Calculations on the monoclinic FePtPd$_2$Ni$_2$(100) surface (#5) (film thickness 8.7 Å) with r2SCAN meta-GGA yield a net magnetization of 0.97 μB per atom. Calculations on hexagonal Ti$_2$Fe$_3$Ga (#194) with DFT-LDA yield a net magnetization of 0.54 μB per atom. Calculations on cubic WCo$_2$ (#227) with r2SCAN meta-GGA yield a net magnetization of 1.31 μB per atom. With revPBE, we obtain for tetragonal MnCoFe$_5$Ni (#123) a net magnetization of 2.10 μB per atom. With r²SCAN+rVV10, we obtain for tetragonal Sr$_2$TiRuO$_6$ (#123) a net magnetization of 0.09 μB per atom. With TPSS, we obtain for orthorhombic HfTiV$_2$O$_8$ (#21) a net magnetization of 0.17 μB per atom. With GGA-PBE, we obtain for the L21 TiCo$_2$Sn(110) surface (film thickness 4.2 Å) a net magnetization of 0.00 μB per atom. Calculations on hexagonal RhCu (#187) with revPBE yield a net magnetization of 0.15 μB per atom. Calculations on the orthorhombic manganese selenite(100) surface (#62) (film thickness 12.0 Å) with DFT-LDA (remark: not the ground state) yield a net magnetization of 1.00 μB per atom. Calculations on tetragonal CdCuF$_4$ (#140) with GGA-PBE yield a net magnetization of 0.17 μB per atom. With GGA-PBE, we obtain for the (11-20) surface of O3-type NaCrS2 (R-3m) (7.1 Å film) a net magnetization of 0.75 μB per atom. With GGA-PBEsol, we obtain for L10 iron platinum (#123) a net magnetization of 1.60 μB per atom. Measurements on FePt (P4/mmm) find a net moment of 1.7 μB/atom. Calculations on tetragonal Mn$_2$ZnAl (#123) with revPBE yield a net magnetization of 1.30 μB per atom. With GGA-PBEsol, we obtain for L10 PdNi (#123) a net magnetization of 0.54 μB per atom. With LDA+U, we obtain for an ultrathin sheet of brucite-type H$_2$FeO$_2$ (2 layers thick) (remark: doubtful) a net magnetization of 0.80 μB per atom. Calculations on the (001) surface of RuCo4 (C2/m) (10.5 Å film) with r2SCAN meta-GGA yield a net magnetization of 1.63 μB per atom. Calculations on the hexagonal CoAg(11$\bar{2}$0) surface (#187) (film thickness 8.0 Å) with GGA-PBEsol yield a net magnetization of 0.86 μB per atom. With GGA-PBEsol, we obtain for RuFe2Ni3 (P4/mmm) a net magnetization of 1.18 μB per atom. With GGA-PBEsol, we obtain for trigonal RuCoNi (#156) a net magnetization of 0.54 μB per atom. With GGA-PBEsol, we obtain for VNbSe4 (Cmmm) a net magnetization of 0.08 μB per atom. Calculations on the hexagonal FeNi(11$\bar{2}$0) surface (#187) (film thickness 8.8 Å) with vdW-DF-C09 yield a net magnetization of 1.74 μB per atom. Calculations on tetragonal BaMn$_2$Sb$_2$ (#139) with DFT-LDA (remark: not the ground state) yield a net magnetization of 1.30 μB per atom. With PW91, we obtain for a film with its surfaces parallel to the (111) planes of zirconium (roughly 10 Å in thickness, outermost Zr sites occupied by Ti) a net magnetization of 0.57 μB per atom. With GGA-PBE, we obtain for the (001) surface of VF2 (P42/mnm) (8.2 Å film) a net magnetization of 1.00 μB per atom. With GGA-PBE, we obtain for CoNi3Al4 (Im-3m) a net magnetization of 0.11 μB per atom. With GGA-PBEsol, we obtain for the (110) surface of Fe2CoMn (P4/mmm) (3.9 Å film) a net magnetization of 2.49 μB per atom. With GGA-PBEsol, we obtain for the (100) surface of Ni2MnGa (I4/mmm) (5.6 Å film) a net magnetization of 1.06 μB per atom. Calculations on the orthorhombic iron monoboride(001) surface (#63) (film thickness 4.4 Å) with GGA-PBEsol yield a net magnetization of 0.77 μB per atom. Calculations on the monoclinic VMo$_2$GeSi$_5$(010) surface (#8) (film thickness 9.0 Å) with GGA-PBEsol yield a net magnetization of 0.05 μB per atom. Calculations on the full-Heusler MnNi$_2$Sb(110) surface (film thickness 8.4 Å) with GGA-PBE yield a net magnetization of 1.02 μB per atom. With DFT-LDA, we obtain for a film with its surfaces parallel to the (10$\bar{1}$0) planes of manganese antimonide (ca. 10 Å thick) a net magnetization of 1.41 μB per atom. With GGA-PBE, we obtain for D03 Ti$_3$Nb a net magnetization of 0.38 μB per atom.